First-principles data

| crystal | symmetry | case | lab value | method | remark | result |
|---|---|---|---|---|---|---|
| orthorhombic CsLaCdTe3 | Cmcm, No. 63 | +1.5% [100] uniaxial strain | unstrained CsLaCdTe3 (Cmcm): volume 39.28 Å³/atom (293 K, diffraction) | DFT (PBEsol) | - | volume 39 Å³/atom |
| Mn4Fe3Ni | I4/mmm | - | - | DFT (PBEsol) | - | magnetic moment 1.7 μB/atom |
| rhombohedral NbSeSH | R3m, No. 160 | uniaxial [11-20] strain of -4.5%, laterally clamped | - | HSE06+BSE | - | refractive index at 589 nm with excitons 3.792 |
| triclinic Fe3Co6Ni2Pd4 | P1, No. 1 | - | - | HSEsol | - | largest spin moment on one atom 3.275 μB |
| tetragonal TaAg8 | I4/mmm, No. 139 | biaxial ε∥ = -1.6%, (001) plane | - | PET-OMat-S (machine-learned potential) | - | volume 18 Å³/atom |
| orthorhombic ordered SnS0.25Se0.25Te0.5 | Cmmm, No. 65 | pressurized to 4 GPa | - | PET-MAD-S 1.6 (machine-learned potential) | - | volume 27 Å³/atom |
| monoclinic Cs2Hg2Se3 | C2/m, No. 12 | - | - | DFT (PBEsol) | - | formation energy -0.7 eV/atom |
| orthorhombic Ga5NP4 | Imm2, No. 44 | - | - | PET-OMat-S (machine-learned potential) | - | shear modulus (Hill average) 54.92 GPa; Young's modulus (Hill average) 135.0 GPa; Poisson's ratio (Hill average) 0.229; Vickers hardness (empirical estimate) 8.293 GPa; longitudinal speed of sound in a polycrystal 6.026 km/s; transverse speed of sound in a polycrystal 3.572 km/s |
| cubic Co2FeSi | Fm-3m, No. 225 | - | ordered moment 2.6 μB (L2_1 full Heusler, for Fe, 300 K, XMCD at L2) | DFT (PBEsol) | - | elastic constant C12 207.1 GPa; elastic constant C44 143.8 GPa; largest spin moment on one atom 2.685 μB; Poisson's ratio (Hill average) 0.342; longitudinal speed of sound in a polycrystal 6.558 km/s; transverse speed of sound in a polycrystal 3.213 km/s |
| BaNi2Ga5 | Immm | - | - | SevenNet-0 (machine-learned potential) | - | volume 19 Å³/atom |
| tetragonal NaLiHgTe2 | I-4m2, No. 119 | - | - | DFT-LDA | without LO-TO splitting | highest zone-center phonon 274 cm-1 |
| orthorhombic Y2Cu2Ga | Cmmm, No. 65 | - | - | BEEF-vdW | - | volume 20 Å³/atom |
| TaV2Rh3Ni6 | C2/m | +1.5% biaxial strain in the (100) plane | - | r2SCAN meta-GGA | - | density of states within about 0.4 eV of the Fermi level 0.885 states/eV per atom; energy relative to the unstrained cell 8.042 meV/atom; mean in-plane stress, positive in tension 6.740 GPa |
| tetragonal Pd2Pt2Al | I4/mmm, No. 139 | - | - | sX-LDA | - | theoretical band gap 0.0 eV |
| cubic La6GdSe8 | Fm-3m, No. 225 | - | - | PET-OMat-S (machine-learned potential) | - | bulk modulus 57 GPa |
| trigonal CrRuGa | P3m1, No. 156 | - | - | MACE-MPA-0 (machine-learned potential) | - | elastic constant C44 75.06 GPa; Poisson's ratio (Hill average) 0.293; longitudinal speed of sound in a polycrystal 5.521 km/s; transverse speed of sound in a polycrystal 2.985 km/s; elastic Debye temperature 415.5 K |
| hexagonal Hf2S | P6_3/mmc, No. 194 | -1.6% [1-100] uniaxial strain | unstrained Hf2S (P63/mmc): a = 3.37, c = 11.79 Å (X-ray diffraction), density 11 g/cm³ (x-ray) | r2SCAN meta-GGA | - | lattice constant a 3.346 Å; lattice constant c 11.78 Å; density 11.19 g/cm³; mean distance to the nearest neighbour 2.617 Å; shortest distance from S to its first shell of neighbours 2.617 Å; longest distance from S to its first shell of neighbours 2.628 Å |
| cubic SrCu3Ge4O12 | Im-3, No. 204 | - | - | DFT-LDA | - | largest spin moment on one atom 0.590 μB |
| tetragonal Ti3Mo5 | P4/mmm, No. 123 | - | - | PET-OMAD-S (machine-learned potential) | - | formation energy -0.1 eV/atom |
| LiTaS3 | Pnma | - | - | GW (G0W0 from r2SCAN) | - | theoretical band gap 1.3 eV |
| rhombohedral ZrV2C2 | R-3m, No. 166 | - | - | BEEF-vdW | - | density of states within about 0.2 eV of the Fermi level 0.456 states/eV per atom |
| AlB2-type NbB2 | P6/mmm, No. 191 | strained +6.75% in shear between [1-100] and [11-20] | - | optB88-vdW | - | density of states within about 0.2 eV of the Fermi level 0.364 states/eV per atom; mean Fermi velocity 7.701 10⁵ m/s; energy relative to the unstrained cell 30.43 meV/atom; shear stress 15.14 GPa |
| tetragonal InSnTe2 | P4/mmm, No. 123 | - | - | DFT (PBEsol) | - | volume 30 Å³/atom |
| Ga3Se2S | P3m1 | +1.5% biaxial strain in the (0001) plane, other dimensions held | - | rev-vdW-DF2 | - | hole mass (harmonic mean over directions) 0.199 m_e; energy relative to the unstrained cell 3.486 meV/atom; mean in-plane stress, positive in tension 1.687 GPa |